Calculated properties

## Sc₂In₂SbTe₃ (Imm2)
PET-OMat-S (machine-learned potential) results
remark: without LO-TO splitting
highest optical phonon frequency at Γ: 180 cm-1

## Co₂Pd₂Ni (I4mm)
EAM (force field) results
remark: without LO-TO splitting
highest optical phonon frequency at Γ: 281 cm-1

## PbCd4Se5 (I-4)
r2SCAN meta-GGA results
remark: without LO-TO splitting
highest optical phonon frequency at Γ: 183 cm-1

## MnFe₂Co₃ (C2/m)
DFT (PBEsol) results
remark: without LO-TO splitting
highest optical phonon frequency at Γ: 313 cm-1

## YLuSc₂O₆ (P3̄m1)
MACE-MPA-0 (machine-learned potential) results
remark: without LO-TO splitting
highest optical phonon frequency at Γ: 656 cm-1

## Hf₃Zr₃CoSb₂ (P6̄2m)
HSE06 hybrid DFT results
remark: without LO-TO splitting
highest optical phonon frequency at Γ: 212 cm-1

## HgPbSTe (R3m)
optB88-vdW results
remark: without LO-TO splitting
highest optical phonon frequency at Γ: 178 cm-1

## Pd₂AgSn (P4/mmm)
DFT (PBEsol) results
remark: without LO-TO splitting
highest optical phonon frequency at Γ: 195 cm-1

## NbTi₄Mo₅ (P4/mmm)
PET-OMat-S (machine-learned potential) results
remark: without LO-TO splitting
highest optical phonon frequency at Γ: 253 cm-1

## TiTaIrCo5 (Pmm2)
PET-OMat-S (machine-learned potential) results
remark: without LO-TO splitting
highest optical phonon frequency at Γ: 270 cm-1

## Au₅NiSb (P4/mmm)
HSE06 hybrid DFT results
remark: without LO-TO splitting
highest optical phonon frequency at Γ: 155 cm-1

## YCrNi₆ (P4/mmm)
DFT-LDA results
remark: without LO-TO splitting
highest optical phonon frequency at Γ: 297 cm-1

## Hf5Ti2N3 (R-3m)
PET-OMat-S (machine-learned potential) results
remark: without LO-TO splitting
highest optical phonon frequency at Γ: 495 cm-1

## Be₄CdS₅ (P3m1)
SevenNet-0 (machine-learned potential) results
remark: without LO-TO splitting
highest optical phonon frequency at Γ: 632 cm-1

## Au₉Zn₂ (C2/m)
MACE-MPA-0 (machine-learned potential) results
remark: without LO-TO splitting
highest optical phonon frequency at Γ: 129 cm-1

## Pd₃B₂ (Imma)
MACE-MPA-0 (machine-learned potential) results
remark: without LO-TO splitting
highest optical phonon frequency at Γ: 560 cm-1

## NiO (Fm-3m), -0.8% biaxial strain in the (001) plane
SevenNet-0 (machine-learned potential) results
remark: not the ground state; without LO-TO splitting
highest optical phonon frequency at Γ: 238 cm-1
experimental value: NiO (Fm-3m): highest zone-centre phonon = 399 cm⁻¹ (at room temperature, by infrared reflectivity, on a single crystal)

## Ba₂BiI (P4/mmm)
r2SCAN meta-GGA results
remark: without LO-TO splitting
highest optical phonon frequency at Γ: 108 cm-1

## C₂H₆Cd (P2₁/c), 4 GPa
HSE06+D3(BJ) results
remark: without LO-TO splitting
highest optical phonon frequency at Γ: 3213 cm-1

## NbCo₃Ni₂ (P4/mmm)
DFT (PBEsol) results
remark: without LO-TO splitting
highest optical phonon frequency at Γ: 262 cm-1

## PuSi (plutonium monosilicide) (F4̄3m)
GAM results
remark: not the ground state; without LO-TO splitting
highest optical phonon frequency at Γ: 191 cm-1

## CS₂ (carbon disulfide) (P4₂/mnm)
MACE-MPA-0+D3(BJ) (machine-learned potential) results
remark: doubtful: it relaxed to a cell whose proportions differ from the given one's by over 8%; without LO-TO splitting
highest optical phonon frequency at Γ: 1505 cm-1
experimental value: CS2 (Cmce): highest zone-centre phonon = 1530 cm⁻¹ (ATR infrared)

## Ba₂SnAsBi (Cmc2₁)
MACE-MPA-0 (machine-learned potential) results
remark: without LO-TO splitting
highest optical phonon frequency at Γ: 145 cm-1

## Ti₂Rh₂In (P4/mbm)
MACE-MPA-0 (machine-learned potential) results
remark: without LO-TO splitting
highest optical phonon frequency at Γ: 276 cm-1